Calculated properties

* triclinic trivanadium pentoxide (V3O5) (space group P-1, No. 2): r²SCAN+U V/N 10 A^3/atom; vs expt.: V3O5 (C2/c): volume = 10.17 Å³/atom (diffraction)
* monoclinic Ba5Bi5O13 (space group C2, No. 5), (103) slab: r²SCAN+rVV10 electron affinity (semilocal DFT) 3.39 eV, semilocal ionisation potential IP = E_vac − EV 3.79 eV
* monoclinic La2Ir2Si (space group C2/c, No. 15), carbon interstitial: r2SCAN binding energy (BE) of one additional C atom -0.28 eV, relaxation volume of one C interstitial 19.3 Å3, change in total magnetic moment of the cell on adding one C atom 0.00 μ_B
* Cu2ZnIn2S5 (space group Cm), (010) surface: the study of adsorption in HSE06 (starting from r²SCAN's structures) HSE06-calculated sulfur adsorption energy ΔE_S 0.49 eV
* rhombohedral MgSb2Te4 (space group R-3m, No. 166): the single-layer tool (HSE06, on r²SCAN+rVV10's structure) Eg (HSE06, freestanding monolayer) 1.18 eV
* tetragonal tristrontium aluminate (Sr3Al2O6) (space group I4/mmm, No. 139): HSE06 calculated bandgap energy 3.6 eV; vs expt.: Sr3Al2O6 (Pa-3): band gap = 6.3 eV
* Ti3Nb2C5 (space group C2/m): r2SCAN enthalpy of formation -0.9 eV/atom
* hexagonal Zr4GaC3 (space group P6_3/mmc, No. 194): r2SCAN shear modulus μ 125 GPa, E-modulus 301 GPa
* triclinic Sr22Nb10O47 (space group P1, No. 1): r2SCAN (remark: with most of the surface rearranged) particle flatness (Wulff model) 1.11
* La17YSc6O36 (space group P1), (001) surface: r2SCAN surface energy 1.1 J/m2
* trigonal RbP3O8 (space group P-3, No. 147), (0001) slab: r2SCAN VBM depth below vacuum 5.5 eV
* Na2MoO4 (space group Fd-3m): r2SCAN net spin moment 0.0 μB/atom
* monoclinic CaHf(PO4)2 (space group C2/m, No. 12): an optimally tuned hybrid (PBE-based) tuned short-range Fock exchange fraction α 36.8 %, spread of the Wannier function used for tuning 0.94 Å²
* Mo2PtAs (space group C2/m): r2SCAN D_calc 12.42 g/cm³, formation energy ΔEcp relative to the most competing phases 264 meV/atom, atomization energy per atom 5.03 eV/atom, DOS at EF 0.64 per eV per atom
* orthorhombic Nb36MnSi23 (space group Pmm2, No. 25), (111) slab, nonmagnetic calculation: PBEsol surface energy 2.5 J/m2
* orthorhombic Cu3NbTe2Se2 (space group Cmm2, No. 35): HSE06+D3 V/N 23 A^3/atom
* tetragonal Ce2InO2 (space group I4/mmm, No. 139): r2SCAN maximum local magnetic moment 0.73 μ_B, saturation magnetisation μ_0M_s 0.00 T, Fermi-level spin polarization magnitude 0.00 %, energetic preference for ferromagnetism over the lowest-lying alternative ordering -22 meV per magnetic atom
* triclinic RhHf7Zr8O32 (space group P1, No. 1): r2SCAN enthalpy of formation -3.5 eV/atom
* tetragonal Eu2H5 (space group I4_1/amd, No. 141), (111) slab: r2SCAN surface energy 0.7 J/m2
* Sc7Si2Te2 (space group Imm2): r2SCAN calculated bandgap energy 0.0 eV
* tetragonal SrZnAsF (space group P4/nmm, No. 129): r2SCAN V/N 19 A^3/atom
* monoclinic NiPd15B8 (space group Cm, No. 8): r2SCAN V/N 13 A^3/atom
* Cu2AlSe3 (space group Cc): r2SCAN enthalpy of formation -0.6 eV/atom
* tetragonal Ta4Nb4Ru (space group I4/mmm, No. 139): r2SCAN V/N 17 A^3/atom
* orthorhombic MnAm2N3 (space group Immm, No. 71), (001) slab: r2SCAN E_vac − EF 2.9 eV
* tetragonal Cd4TeSe3 (space group I-42m, No. 121): r2SCAN enthalpy of formation -0.7 eV/atom
* Sr2MgWO6 (space group C2/m), (31-1) surface: r2SCAN VBM depth below vacuum 6.0 eV
* hexagonal Zr2Mo3Co (space group P6_3/mmc, No. 194): r2SCAN shear modulus μ 51 GPa, E-modulus 141 GPa
* monoclinic YTa3N6 (space group P2_1/m, No. 11): HSE06 calculated Eg (direct) 0.97 eV, calculated Eg^SOC 0.97 eV
* tetragonal SnGeO4 (space group I4_1md, No. 109): r2SCAN bulk modulus 218 GPa
* Co2Ni5 (space group C2/c): r²SCAN+rVV10 shear modulus μ 94 GPa, E-modulus 248 GPa
* monoclinic Sr2(O2)F2 (space group C2/m, No. 12): an optimally tuned hybrid (PBE-based) tuned short-range Fock exchange fraction α 38.3 %, spread of the Wannier function used for tuning 1.99 Å²